SevenNet-0 (machine-learned potential) gives YMn3Ga4O12 (yttrium manganese gallium oxide) (space group Im-3, No. 204) (remark: not the ground state) a volume per atom of 10.4 Å³/atom.

PET-OMat-S (machine-learned potential) gives intermetallic ZrFeNi2Pd2 (space group Imm2, No. 44) a volume per atom of 14.7 Å³/atom.

DFT (PBEsol) gives intermetallic CoNi5 (space group P-6m2, No. 187) a volume per atom of 10.4 Å³/atom.

SevenNet-l3i5 (machine-learned potential) gives ordered Ba0.5Ca0.5AgSF (space group P4mm, No. 99) a volume per atom of 19.7 Å³/atom.

DFT (PBEsol) predicts that NiAlNO (space group P4/nmm, No. 129) has a volume per atom of 10.4 Å³/atom.

r2SCAN meta-GGA predicts that SrH4N2 (space group I41/amd) has a volume per atom of 11.7 Å³/atom. Measurements on SrH4N2 (I41/amd) find a volume of 11.58 Å³/atom (diffraction).

optPBE-vdW gives TaMoS4 (tantalum molybdenum sulfide) (space group Pmma, No. 51) a volume per atom of 19.6 Å³/atom.

r²SCAN+D3(BJ) predicts that TaO2I (space group Cmcm, No. 63) has a volume per atom of 19.1 Å³/atom.